Crystal & Space group & Case & measured & Theory & Remark & Result \\
\hline
NbMoWReS$_8$ & Pmm2, No. 25 & - & - & r2SCAN+D3(BJ) & - & density 6.288 g/cm³; mean distance to the nearest neighbour 2.399 Å; lattice constant a 3.233 Å; lattice constant b 11.97 Å; lattice constant c 5.563 Å; mean distance from W to its 6 nearest neighbours 2.409 Å \\
InSc$_2$AlO$_6$ & R3, No. 146 & - & - & SevenNet-0 (machine-learned potential) & - & volume 11 Å³ per atom \\
In$_2$Ga$_2$AlAs$_5$ & Cm, No. 8 & mercury incorporated on the indium sublattice (site 1 of 2), 1/6 substitution & - & RPBE & doubtful: it includes the strain energy of another functional's geometry & substitution energy 0.9 eV \\
BiSb7 & R3m & - & - & HSE03 & - & calculated gap between filled and empty levels 0.021 eV \\
(110)-oriented TaCo$_2$Al surface & P4/mmm, No. 123 & film thickness 5.9 Å & - & DFT-r2SCAN & doubtful: it includes the strain energy of another functional's geometry & surface energy 2.5 J/m² \\
CuInSeS & Cc & (010) surface, 11.9 Å film & bulk CuInSeS (alloy, I-42d): band gap 1.2 eV & DFT-r2SCAN & - & calculated band gap 0.8 eV \\
Li$_4$WO$_4$ & I4/m, No. 87 & - & - & DFT-PBE & - & energy of formation -2.0 eV per atom \\
(10$\bar{1}$0)-oriented Sc$_2$GaN$_3$ surface & P$\bar{3}$m1, No. 164 & film thickness 8.1 Å & - & rev-vdW-DF2 & - & ionization potential 4.5 eV \\
Sn$_2$Si$_3$C$_2$Ge$_3$ & Cm, No. 8 & gallium incorporated on the tin sublattice (3-fold site), 1/6 substitution & - & DFT-r2SCAN & - & lattice constant a 6.431 Å; lattice constant b 3.713 Å; lattice constant c 15.89 Å; mean distance from the doped site to its 3 nearest neighbours 2.146 Å; change in volume per atom -2.096 % \\
(11$\bar{2}$0)-oriented SrMg$_2$N$_2$ surface & P$\bar{3}$m1, No. 164 & film thickness 3.6 Å & - & DFT-PBE & - & surface energy 1.2 J/m² \\
SnGe$_2$ & P3m1, No. 156 & neutral interstitial hydrogen atom, Ge-rich environment, 24 atoms per supercell & - & DFT-r2SCAN & - & defect formation energy 1.4 eV \\
spinel cadmium indium oxide & - & - & - & DFT-PBEsol & doubtful: it includes the strain energy of another functional's geometry & energy of formation -1.5 eV per atom \\